{"formula": "N4Si2Ti", "sg": "P63/mmc", "case": "spin polarization neglected", "xc": "r²SCAN+rVV10", "volumetric mass density [g/cm3]": 3.72, "cohesive energy E_c [eV atom⁻¹]": 6.13}
{"formula": "RbPbBiF6", "sg": "P-6", "xc": "r2SCAN", "net magnetization [μ_B/atom]": 0.00}
{"formula": "Cl5Cs3ISc", "sg": "C2/c", "xc": "r²SCAN+rVV10", "calculated band gap E_g [eV]": 3.55}
{"formula": "Al4As3P", "sg": "P3m1", "case": "H_i", "xc": "the study of a defect (r²SCAN, against HSE06's band edges)", "defect formation enthalpy at mid-gap E_F under the growth conditions most favourable to the defect [eV]": 1.95}
{"formula": "SrNi3Zn2", "sg": "P6/mmm", "case": "(10-10) surface", "xc": "RPBE", "DFT-RPBE adsorption energy E_ads of N [eV]": -0.55}
{"formula": "ReCoP", "sg": "Pnma", "xc": "r2SCAN", "formation enthalpy [eV atom⁻¹]": -0.30}
{"formula": "CuZn2TeI3", "sg": "Pmm2", "xc": "HSE06+D3", "V/N [Å3/atom]": 30.4}
{"formula": "M-O4SmTa", "case": "Ca_Sm", "xc": "the study of a defect (r²SCAN, against HSE06's band edges, with one trapped carrier's self-interaction removed)", "classical barrier for nonradiative carrier capture [eV]": 2.57, "peak position of the acceptor luminescence band [eV]": 3.59, "defect formation enthalpy at mid-gap E_F under the growth conditions most favourable to the defect [eV]": -0.12}
{"formula": "AsNa3S4", "sg": "Cmc21", "xc": "r2SCAN", "formation enthalpy [eV atom⁻¹]": -0.93}
{"formula": "rock-salt CTh", "sg": "Fm-3m", "case": "(100) facet", "xc": "r²SCAN+rVV10", "electron work function [eV]": 2.93}
{"formula": "PbThF8", "sg": "I-4", "xc": "HSE06", "calculated smallest direct band-gap energy E_g,dir [eV]": 5.18}
{"formula": "B2 AlPd", "sg": "Pm-3m", "xc": "r2SCAN", "volumetric mass density [g/cm3]": 7.80, "cohesive energy E_c [eV atom⁻¹]": 4.74, "N(E_F) [per eV per atom]": 0.297, "lab value": "density = 7.812 g/cm³ (cubic, phase stable above 1128 K, X-ray)"}
{"formula": "TiN/HfO2/SiO2 (t_HfO2 = 1.2 nm, t_SiO2 = 0.4 nm, 2 C + 1 N in the O plane)", "xc": "VASP (PBE)", "Vth [V]": 0.290, "channel charge per unit area [10¹²/cm²]": 9.73, "effective work function φ_eff [eV]": 4.47}
{"formula": "phoenicochroite (CrO5Pb2)", "xc": "HSE06", "calculated band gap E_g [eV]": 2.47, "lab value": "CrO5Pb2 (C2/m): band gap = 2.2 eV (film, spectral photoconductivity)"}
{"formula": "InAsO4·H2O", "sg": "P-1", "xc": "r2SCAN", "position of the hole polaron level relative to the valence band edge [eV]": 2.09, "hole self-trapping energy [eV]": 0.88}
{"formula": "Si, doped with 10^19.5 cm⁻³ Ga, grown at 1100 °C", "xc": "Our DFT code (r²SCAN)", "remark": "an upper limit", "log10 of the number of compensating elementary charges per cm³": 12}